DFT results

## TiP-type ZrAs (P63/mmc), (11-20) surface, 5.7 Å film
r2SCAN meta-GGA results
work function: 3.95 eV

## SiC3 (11-20) (#160), 4.2 Å film
r2SCAN meta-GGA results
ionization potential: 4.79 eV

## chalcopyrite AgGaS2 (1 1 0) (#122), 4.1 Å film
PBE0@PBE results
theoretical smallest direct gap: 4.602 eV
experiment: bulk AgGaS2 (I-42d): band gap = 2.58 eV

## SnBiSbTe4 (#160), 2D sheet, 1 layer
rVV10 results
mean distance to the nearest neighbour: 3.131 Å
height between the outermost atoms: 11.38 Å
lattice constant a: 4.437 Å

## Si2CGe (#115)
PET-MAD-S 1.6 (machine-learned potential) results
formation energy: 0.22 eV/atom

## TaNb3N4 (tantalum niobium nitride) (#44)
PET-MAD-S 1.6 (machine-learned potential) results
volume: 10.7 Å³/atom

## beta-brass (CuZn), (1 1 0) surface, 10.3 Å film
PBE+D3 results
density of states within about 0.2 eV of the Fermi level: 0.343 states/eV per atom

## AlN (aluminum nitride), (10-10) surface, 10.8 Å film
DFT (PBEsol) results
theoretical band gap: 2.68 eV
experiment: bulk AlN (adamantine, P63mc): band gap = 6.2 eV (300 K)

## WN (tungsten nitride) (#186), (10-10) surface, 7.5 Å film
DFT (PBEsol) results
mean distance to the nearest neighbour: 1.968 Å
distance between the film's outermost nuclei: 5.931 Å
shortest distance between two atoms: 1.912 Å

## BiSbTe3 (#160), 2D sheet, 3 layers
PBE+D3(BJ) results
remark: doubtful
ionization potential: 4.67 eV

## intermetallic AgIn (#156)
rSCAN results
mean Fermi velocity: 10.12 10⁵ m/s

## Co3RuSi8 (cobalt ruthenium silicide) (#221)
MACE-MPA-0 (machine-learned potential) results
shear modulus (Hill average): 33.55 GPa
Young's modulus (Hill average): 94.65 GPa
highest zone-centre vibration of the computed cell: 388.9 cm⁻¹

## epsilon-Bi2O3 (0 0 1) (#56), 8.4 Å film
DFT (PBE) results
electron affinity: 4.59 eV

## TaWN2 (tantalum tungsten nitride) (#44), (1 0 0) surface, 8.8 Å film
vdW-DF results
remark: doubtful: it includes the strain energy of another functional's geometry
surface energy: 2.24 J/m2

## Pd2SiGe (#4)
DFT (PBE) results
volume: 15.7 Å³/atom

## SnGe3 (tin germanide) (#12), (0 0 1) surface, 21.4 Å film, hydrogen-capped
DFT (PBEsol) results
work function: 4.31 eV

## Fe2CoAu (Pmmm), (110) surface, 8.7 Å film
DFT-LDA results
remark: doubtful
spin polarisation near the Fermi level: -76.36 %

## LuOs2Si2 (lutetium osmium silicide) (#139), (1 0 0) surface, 8.2 Å film
DFT (PBE) results
density of states within about 0.2 eV of the Fermi level: 0.848 states/eV per atom

## ScGaAl2N4 (Pm), Mg substituting for Sc, under +3% of biaxial strain in the (010) plane ({11-20} on the underlying hexagonal axes), 1 in 4
r2SCAN meta-GGA results
net spin moment of the cell: 1 μB
largest spin moment on one atom: 0.315 μB

## Pt5S2Se8 (#164)
DFT-LDA results
density of states within about 0.4 eV of the Fermi level: 0.268 states/eV per atom

## zinc-blende InP (F-43m)
PBE+D4 results
volume: 25.8 Å³/atom
experiment: volume = 25.03 Å³/atom (diffraction)

## PbBr2 (lead bromide) (#64), 2D sheet, 3 layers
HSE06@PBE results
theoretical smallest direct gap: 3.503 eV
experiment: bulk PbBr2 (Pnma): band gap = 4.1 eV (8 K, two-photon excitation spectroscopy)

## Li2SiO3 (Cmc21), neutral Li vacancy, 48-atom cell, from the pure elements
r2SCAN meta-GGA results
formation energy: 5.70 eV

## Heusler LiNi2Sn (1 1 0), 10.6 Å film
DFT (PBEsol) results
density of states within about 0.2 eV of the Fermi level: 0.667 states/eV per atom

## CoNiSi4 (cobalt nickel silicide) (#166), (11-20) surface, 5.7 Å film
revPBE results
work function: 4.65 eV

## B4 MgS (10-10), 10.5 Å film
DFT (PBEsol) results
theoretical band gap: 3.19 eV

## intermetallic TaRuNiAl (#99)
SevenNet-0 (machine-learned potential) results
remark: doubtful: it relaxed to a cell whose proportions differ from the given one's by over 8%
volume: 14.4 Å³/atom

## Hf2PbSi3N8 (#6)
DFT (PBEsol) results
electron effective mass: 0.39 m_e

## IrO2 (iridium oxide) (#136), (0 0 1) surface, 4.7 Å film
SevenNet-0 (machine-learned potential) results
surface energy: 1.81 J/m2

## CsRbNa2Be2F8 (#143)
DFT (PBEsol) results
static dielectric constant: 6.9

## Si2SnGe (#123)
r2SCAN meta-GGA results
volume: 20.1 Å³/atom

## TiSnSe4 (titanium tin selenide) (#164)
PBE+D3(BJ) results
lattice constant a: 3.680 Å
lattice constant c: 11.82 Å